formula, symmetry, system, theory, remark, result, measured
CrTiHfN3, P3m1, -1% biaxial strain in the (0001) plane, DFT-PBEsol, -, density of states within about 0.2 eV of the Fermi level 0.382 states/eV per atom; spin polarisation near the Fermi level 5.92 %; largest spin moment on one atom 2.495 μB, -
Al2TaNbO8, Cm, -, SevenNet-l3i5 (machine-learned potential), without LO-TO splitting, highest zone-center phonon frequency 918 cm⁻¹, -
Ba2CdTeS6, I4/m, -, DFT (LDA), -, volume 25 Å³ per atom, -
Rb2NaBiCl6, P4/mmm, -, DFT (LDA), -, volume 30 Å³ per atom, -
Zr2InC MAX phase, P63/mmc, -, PBE+SOC, -, calculated band gap 0.0 eV, -
RuNbO4, Cmmm, +2.4% biaxial strain in the (100) plane, revPBE, -, density of states within about 0.2 eV of the Fermi level 0.618 states/eV per atom; spin polarisation near the Fermi level -7.83 %; largest spin moment on one atom 0.115 μB, -
Fe2PtNi5, Pmm2, +2% uniaxial strain along [001], EAM (force field), -, "energy relative to the unstrained cell 1.195 meV/atom; uniaxial stress, positive in tension 1.791 GPa", -
NaAgCl2, P4/mmm, -, DFT-PBE, -, density 3.739 g/cm³; mean distance to the nearest neighbour 2.812 Å; lattice constant a 3.991 Å; lattice constant c 5.624 Å; mean distance from the Na site to its 6 nearest neighbours 2.819 Å, -
GeSb2S4, -, "isolated sheet, +2.4% uniaxial strain in its plane, at right angles to a shortest lattice vector", r2SCAN+rVV10, doubtful: the gap is so narrow that the bands may be crossed or inverted, calculated smallest direct gap 0.410 eV, -
Cr2F5, C2/c, -2.25% uniaxial strain along [010], PET-OMat-S (machine-learned potential), -, volume 13 Å³ per atom, unstrained Cr2F5 (C2/c): volume 12.87 Å³/atom (diffraction)
HfAlN, Pmn21, -, DFT (r2SCAN), -, density of states at the Fermi level 0.279 states/eV per atom, -
WO3, P4/nmm, -2% biaxial strain in the (110) plane, DFT-PBE, -, lattice constant a 5.296 Å; lattice constant c 3.918 Å; density 7.008 g/cm³; mean distance to the nearest neighbour 1.822 Å; longest distance from W to its first shell of neighbours 1.912 Å, "unstrained WO3 (P21/c): density 7.16 g/cm³ (specific gravity); unstrained WO3 (α (tetragonal), P4/nmm): a = 5.25, c = 3.915 Å (phase stable 720 to 900 C)"